Simulation summary

Hf1 Se7 Sn4 Te3 in P3m1, trigonal was studied in HSE06 hybrid DFT, where its DOS within ~0.4 eV of E$_F$ equals 0.129 states/eV per atom.

A sheet of Bi2 Br1 Cl1 O2 (in-plane strain: +2%, biaxial) was studied in r2SCAN meta-GGA, where its average nearest-neighbor distance ⟨d$_{NN}$⟩ equals 2.613 Å, its height difference Δz between the highest and lowest atoms equals 5.388 Å, its min. Bi–1NN distance equals 2.337 Å and its longest Bi bond length in the first coordination shell equals 2.337 Å.

Within LDA (VWN), NpS in Fm-3m is found to have a net magnetization of 1.9 μB/atom.

Al1 Ta5 in C2/m, monoclinic (pressure: 3 GPa) was studied in r2SCAN meta-GGA, where its computed bandgap equals 0.0 eV.

Within AM05, HfTi2Pt4Sb4 in Aem2 (remark: doubtful: it includes the strain energy of another functional's geometry) is found to have a ΔE$_f$ of -0.7 eV atom⁻¹.

Within DFT-LDA, Na1 Sb1 Sr1 in P6$_3$/mmc, hexagonal is found to have an atomic volume of 30 Å³ per atom.

Within DFT (PBEsol), Hg2Cd3Te5 in R3m (-1% biaxial strain in the (11-20) plane) is found to have a computed bandgap of 0.0 eV.

Within PBEsol+DMFT, Co1 Rh1 Ta1 Zn1 in F$\bar{4}$3m, cubic is found to have a largest screened d-shell local moment in the paramagnetic phase of 0.441 μ_B, a largest instantaneous d-shell magnetic moment of 1.457 μ_B and a ratio of the quasiparticle effective mass to the band mass of 1.501.

Within DFT (PBEsol), In5AlP3Sb3 in P3m1 is found to have a G$_H$ of 24.82 GPa, a Hill-averaged Young's modulus of 64.51 GPa, a C$_{11}$ of 90.14 GPa, a C$_{12}$ of 37.99 GPa, a C$_{13}$ of 30.71 GPa and a C$_{33}$ of 103.5 GPa.

Ge2 Ru1 Zr2 in P4/mbm, tetragonal was studied in MGGAC, where its DOS within ~0.2 eV of E$_F$ equals 0.307 states/eV per atom.

Within DFT-LDA, cubic BaNbO$_3$ ((111) in-plane biaxial strain of +1%) is found to have an atomic volume of 13 Å³ per atom. In experiments on unstrained BaNbO3 (Pm-3m), the volume is 13.18 Å³/atom (diffraction).

Al1 In1 Lu1 Zr1 in P4mm, tetragonal was studied in r2SCAN meta-GGA, where its DOS within ~0.2 eV of E$_F$ equals 0.894 states/eV per atom and its mean carrier speed at the Fermi energy equals 3.252 10⁵ m/s.